Compound & Space group & Case & Functional & Remark & Result & lab value \\
\hline
PdSeS & P213 & - & MACE-MPA-0 (machine-learned potential) & doubtful: the cell and its end members may not have kept one structure & alloy formation enthalpy from the Pa-3 parent compounds PdSe$_{2}$ and PdS$_{2}$ 22.61 meV/atom & - \\
CdCl2-type Cl$_{2}$Mg & - & 2D form, 1 layer & HSE06+D3 & - & E$_{vac}$ − E$_{CBM}$ 1.7 eV & - \\
V2MoMn & Fm-3m & Zn substituting for Mn, 1 in 8 & TM & doubtful: it includes the strain energy of another functional's geometry & ΔE$_{sub}$ 0.9 eV & - \\
monoclinic CMo$_{6}$N$_{3}$Ti$_{2}$ & C2 & neutral oxygen at an interstitial site, 36-atom cell & GGA-PBEsol & - & DOS within ~0.4 eV of E$_{F}$ 0.487 states/eV per atom & - \\
MoP2 & Cmc21 & Ag substituting for Mo, 8.33% Ag & TPSS & - & DOS within ~0.4 eV of E$_{F}$ 0.236 states/eV per atom & - \\
orthorhombic STi$_{3}$ & Cmcm & - & GGA-PBEsol & - & DOS within ~0.2 eV of E$_{F}$ 0.752 states/eV per atom; shear modulus (VRH average) 75.74 GPa; modulus of elasticity (Hill average) 195.1 GPa; ν (Hill average) 0.288; longitudinal wave speed c$_{L}$ in a polycrystal 7.121 km s⁻¹; transverse sound velocity v$_{t}$ of the polycrystalline aggregate 3.888 km s⁻¹ & - \\
SrMnTeO6 & P312 & - & DD-r²SCANH & - & computed largest energy gap near the Fermi level 4.786 eV; computed gap between the highest occupied and lowest unoccupied levels 4.786 eV; largest single-site spin moment (m$_{max}$) 2.801 μ_B & - \\
wurtzite SZn & P6$_{3}$mc & iridium substitutional on zinc, 1 in 18 & optB86b-vdW & - & computed largest energy gap near the Fermi level 0.454 eV; computed gap between the highest occupied and lowest unoccupied levels 0.454 eV & undoped SZn (2H, P63mc): band gap = 3.91 eV (2 K, gap at Gamma) \\
tetragonal ScSe$_{4}$Y$_{4}$ (110) & I4/m & 18.5 Å film & SCAN+rVV10 & - & electron work function 3.2 eV & - \\
orthorhombic Au$_{3}$Mg$_{8}$Sn$_{2}$ (010) & Cmmm & 6.8 Å film & optB88-vdW & doubtful: it includes the strain energy of another functional's geometry & E$_{surf}$ 0.7 J m-2 & - \\
TiCoSn & P63/mmc & (11-20) surface, 8.8 Å film & LDA & - & DOS within ~0.2 eV of E$_{F}$ 1.106 states/eV per atom & - \\
cubic Al$_{2}$NiRh & Fm-3m & - & PET-OMat-S (machine-learned potential) & - & lowest zone-center optical phonon frequency (negative if imaginary) 164.3 cm-1 & - \\
trigonal As$_{4}$Ga$_{3}$In$_{3}$P$_{2}$ & P3m1 & - & r²SCAN & - & computed largest energy gap near the Fermi level 0.448 eV; computed gap between the highest occupied and lowest unoccupied levels 0.448 eV & - \\
orthorhombic BiGaO$_{3}$ & Pmc2$_{1}$ & germanium substitutional on bismuth, 1 in 6 & LDA & doubtful: it includes the strain energy of another functional's geometry & ΔE$_{sub}$ 1.3 eV & - \\
monoclinic CdHg$_{8}$MgS$_{8}$Se$_{2}$ & C2 & - & GGA-PBEsol & - & E$_{form}$ -0.3 eV per atom & - \\
rhombohedral As$_{2}$Cs$_{2}$HgK$_{2}$ & R-3m & neutral mercury vacancy defect, 28-atom cell & r²SCAN & - & average outward displacement of the defect's nearest neighbors -1.159 Å; largest atomic shift in the host crystal 1.159 Å & - \\
Pb4SnS5 & I4/m & (100) surface, 13.9 Å film & LDA & doubtful: it includes the strain energy of another functional's geometry & E$_{surf}$ 0.5 J m-2 & - \\
orthorhombic Cs$_{2}$S$_{4}$Zn$_{3}$ & Ibam & neutral zinc vacancy defect (site 1 of 2), 36-atom cell, from the pure elements & GGA-PBEsol & - & ΔE$_{f}$ 4.1 eV & - \\
monoclinic CdHg$_{4}$S$_{6}$Zn (010) & Cm & 6.1 Å film & r²SCAN & - & computed lowest direct band-gap energy E$_{dir}$ 1.517 eV & - \\
orthorhombic CGe$_{2}$Si$_{2}$ & Imm2 & - & SevenNet-l3i5 (machine-learned potential) & doubtful: it relaxed to a cell whose proportions differ from the given one's by over 8%; without LO-TO splitting & highest optical phonon frequency at Γ 542 cm-1 & - \\
orthorhombic Ba$_{3}$SeSrTe$_{3}$ & Amm2 & - & HSE & doubtful & CBM effective mass 0.37 mₑ & - \\
rhombohedral CaO$_{3}$Sn & R-3 & selenium substitutional on tin, 1 in 6 & r²SCAN50 & - & computed largest energy gap near the Fermi level 6.574 eV; computed gap between the highest occupied and lowest unoccupied levels 6.574 eV & undoped CaO3Sn (R-3): band gap = 4.4 eV (powder, optical absorption) \\
hexagonal CuGeSc (10-10) & P-62m & 11.1 Å film & HISS & - & electron work function 3.0 eV & - \\
NiAu2Zn & P4mm & (110) surface, 4.0 Å film & GGA-PBEsol & - & E$_{surf}$ 1.3 J m-2 & - \\
CaNiGa4 & Pmma & - & PET-OMat-S (machine-learned potential) & - & V/N 18 A^3/atom & - \\
monoclinic C$_{4}$HfMoNb$_{2}$ (010) & C2/m & 7.9 Å film & MACE-MPA-0 (machine-learned potential) & - & E$_{surf}$ 2.5 J m-2 & - \\
La2AuCu4Si3 & C222 & - & r²SCAN & - & DOS within ~0.4 eV of E$_{F}$ 0.398 states/eV per atom & - \\
orthorhombic Ag$_{6}$Au$_{5}$Zn (001) & Immm & 18.1 Å film & BEEF-vdW & - & computed bandgap 0.0 eV & - \\
MgCd3SeTe3 & Amm2 & neutral Se vacancy, 32-atom cell & HSE & - & average outward displacement of the defect's nearest neighbors -0.219 Å; largest atomic shift in the host crystal 0.893 Å & - \\
triclinic ClHg$_{2}$O & P-1 & cadmium substitutional on mercury (2-fold site), 1 in 16 & r²SCAN+rVV10 & - & computed largest energy gap near the Fermi level 2.066 eV; computed gap between the highest occupied and lowest unoccupied levels 2.066 eV & - \\
cubic FeHfInRh & F-43m & - & HSEsol & - & DOS within ~0.4 eV of E$_{F}$ 0.110 states/eV per atom & - \\
monoclinic HfS$_{6}$SnTi & Cm & 2D form, 3 layers & r²SCAN+D3(BJ) & - & CBM effective mass 0.57 mₑ & - \\